Crystal & Space group & Case & Method & Remark & Result & lab value \\
\hline
GaAlAs2 & Ima2 & - & GGA-PBEsol & doubtful: it includes the strain energy of another functional's geometry & energy of formation -0.36 eV/atom & - \\
Li8S3O & Pm-3m & - & GGA-PBE & - & calculated smallest direct gap 3.034 eV & - \\
VPtS4 & P2/m & - & LDA (VWN) & - & net moment 0.17 μB/atom & - \\
tungsten sulfide selenide & - & two-dimensional crystal, uniaxial strain ε_xx = +2.25%, x ∥ shortest lattice vector & LAK & doubtful & electron affinity 3.70 eV & - \\
PbSi5C3Ge3 & P3m1 & - & PET-OMat-S (machine-learned potential) & - & energy of formation 0.18 eV/atom & - \\
FeCo3Si4 & R3 & - & GGA-PBEsol & - & energy of formation -0.70 eV/atom & - \\
Cd3Ga5 & Pmm2 & - & revPBE+D3 & - & calculated band gap 0.00 eV & - \\
ZrPI & - & two-dimensional crystal, biaxially strained in plane by +2% & GGA-PBE & - & mean electron mass 0.62 m_e & - \\
beta-cristobalite silicon(IV) oxide & Fd-3m & pressure: 3 GPa & MS2 & doubtful & hole mass (harmonic mean over directions) 1.574 m_e & - \\
InBSb2 & R3m & - & GGA-PBE & - & energy of formation 0.41 eV/atom & - \\
SrCaHfIrO6 & I-4 & - & r²SCAN & doubtful: it includes the strain energy of another functional's geometry & energy of formation -2.77 eV/atom & - \\
WMo3N4 & C2/m & - & PET-OMAD-S (machine-learned potential) & - & shear modulus (Hill average) 200.4 GPa; Young's modulus (Hill average) 504.4 GPa & - \\
ScTaFeCo & P4mm & - & PET-OMat-S (machine-learned potential) & - & bulk modulus 143 GPa & - \\
MnFePdNi5 & P4/mmm & - & WC & - & largest spin moment on one atom 3.345 μB & - \\
Cd2SSe & P-4m2 & (001) in-plane biaxial strain of +3%, no out-of-plane cell relaxation & WC & - & calculated band gap 0.52 eV & - \\
ScCo3B2 & P6/mmm & - & PET-OMat-S (machine-learned potential) & - & volume 10.2 Å³/atom & volume = 10.27 Å³/atom (diffraction) \\
magnesium monosulfide & P63mc & - & GGA-PBE & - & calculated smallest direct gap 3.388 eV & - \\
SnSi4C5 & I-4m2 & - & GGA-PBE & - & elastic constant C33 332.1 GPa; elastic constant C44 189.7 GPa & - \\
Mo2RuCuAl8 & Pmm2 & -2% (001) biaxial strain & GGA-PBEsol & - & volume 17.0 Å³/atom & - \\
InScO3 & P3m1 & - & r²SCAN & - & calculated band gap 2.74 eV & - \\
NbW3Se8 & P-6m2 & +2% (0001) biaxial strain & rVV10 & - & calculated band gap 0.00 eV & - \\
Sn2SeTe & R-3m & - & GGA-PBE & - & volume 30.1 Å³/atom & - \\
Bi4P2Te5Se & P3m1 & -1% biaxial strain in the (10-10) plane & optB88-vdW & - & energy relative to the unstrained cell 1.522 meV/atom; mean in-plane stress, positive in tension -0.738 GPa & - \\
MgZnO2 & P-4m2 & - & GGA-PBEsol & - & static permittivity 7.5 & - \\